* Pt$_{3}$Mg (Pm$\bar{3}$m, No. 221): r2SCAN ΔE$_{f}$ -0.63 eV/atom [experiment: formation enthalpy = -178 kJ/mol (powder, 298 K, solution calorimetry in tin)]
* CrTi7F24 (P-1): r²SCAN+U ΔE$_{f}$ -3.60 eV/atom
* Fe$_{2}$Sr$_{3}$O$_{5}$ (Immm, No. 71): r²SCAN+rVV10 ΔE$_{f}$ -2.45 eV/atom
* BiPbK (Imm2, No. 44): r²SCAN+rVV10 ΔE$_{f}$ -0.36 eV/atom
* defect chalcopyrite mercury gallium selenide: r2SCAN ΔE$_{f}$ -0.61 eV/atom
* Pd$_{2}$Mg (Fd$\bar{3}$m, No. 227): r2SCAN ΔE$_{f}$ -0.40 eV/atom
* PdAsSe (P2$_{1}$3, No. 198): r2SCAN ΔE$_{f}$ -0.38 eV/atom
* Ag$_{3}$Pd$_{2}$Y$_{3}$ (Cmcm, No. 63), non-spin-polarized: r²SCAN+rVV10 ΔE$_{f}$ -0.49 eV/atom
* Rh$_{2}$BaSi$_{9}$ (C2/c, No. 15): PBEsol ΔE$_{f}$ -0.47 eV/atom
* copper: PBEsol ΔE$_{f}$ 0.00 eV/atom
* FeMnSi$_{2}$ (P2$_{1}$, No. 4): r2SCAN ΔE$_{f}$ -0.29 eV/atom
* NbSi (Pnma, No. 62): r2SCAN ΔE$_{f}$ -0.59 eV/atom